Calculated properties

formula, space group, system, functional, remark, result, lab value
YGaN2, R-3m, -, PBE, -, formation energy -0.76 eV/atom, -
2H-SiC, P63mc, started as wurtzite, LDA, -, computed minimum direct band gap 3.911 eV, "SiC (3C, F-43m): smallest direct gap = 6.0 eV (298 K)"
tetragonal tantalum arsenide, No. 109, "(001) biaxial strain, ε = +1.6%", rev-vdW-DF2, -, volume 17.8 Å³/atom, -
trigonal ZrSn3Se8, No. 164, -, LDA, doubtful: it includes the strain energy of another functional's geometry, formation energy -0.55 eV/atom, -
Sb2SeTe2, -, "isolated sheet, biaxial in-plane strain ε = +0.5%", HSE06@PBE, -, electron affinity 4.30 eV, -
Ca3TbNiO6, R-3c, -, PBE+U, -, formation energy -2.88 eV/atom, -
rhombohedral CdCuS2, No. 160, -, PBE, doubtful: it includes the strain energy of another functional's geometry, formation energy -0.28 eV/atom, -
Li4ClI3, Cm, at 0.5 GPa, PBEsol, -, volume 27.7 Å³/atom, -
rhombohedral InGaO3, No. 155, shear strain of +1.5% between the [0001] and [1-100] directions, HSE06@PBE, -, computed minimum direct band gap 3.098 eV, "unstrained InGaO3 (β-Ga2O3 type, C2/m): band gap = 3.3 eV (approximate)"
InS, P63/mmc, started as P63/mmc, PBE, doubtful: it includes the strain energy of another functional's geometry, formation energy -0.51 eV/atom, InS (Pnnm): formation enthalpy = -33 kcal/mol (298 K)
silicon-I, -, -, CHGNet 0.3.0 (machine-learned potential), -, Voigt–Reuss–Hill shear modulus 41.95 GPa; aggregate Young's modulus Y (VRH) 104.9 GPa; second-order elastic constant C11 118.3 GPa; second-order elastic constant C12 45.71 GPa; second-order elastic constant C44 46.22 GPa; Poisson's ratio (Voigt–Reuss–Hill average) 0.250, "shear modulus = 66.7 GPa (298 K, Voigt-Reuss-Hill average), Young's modulus = 163 GPa, C11 = 166 GPa (diamond, ultrasonic wave propagation), C12 = 64 GPa (single crystal, 300 K), C44 = 79 GPa (298 K), Poisson's ratio = 0.28 (298 K)"
monoclinic ordered Ga0.25Al0.75As0.75Sb0.25, No. 8, shear strain of +1.5% between the [001] and [010] directions, PET-OMAD-S (machine-learned potential), -, strain-induced change in total energy 0.594 meV/atom; tangential stress 0.543 GPa, -